cubic vacancy-ordered double perovskite rubidium hexaiodotellurate was studied in r2SCAN0, where its cell volume per atom equals 44.6 A^3/atom.
Within LDA, NaB3O5 (sodium triborate) (P21/c) is found to have a formation energy of -2.66 eV per atom. As measured, it has a formation enthalpy of -2299.1 kJ/mol (monoclinic, 298 K).
Cs2Ba3(P2O7)2 (P212121) was studied in GGA-PBE, where its lattice parameter a equals 9.062 Å, its unit-cell edge length b equals 9.881 Å and its unit cell dimension c equals 18.965 Å. In experiments on it, a = 9.017, b = 9.606, c = 18.689 Å (296 K, diffraction, on the paper's own axes).
Within vdW-DF-cx, orthorhombic chrome carbide is found to have a lattice parameter a of 5.436 Å, a unit-cell edge length b of 2.771 Å and a unit cell dimension c of 11.374 Å. As measured, Cr3C2 (Pnma) has a = 5.553 Å (on the paper's own axes).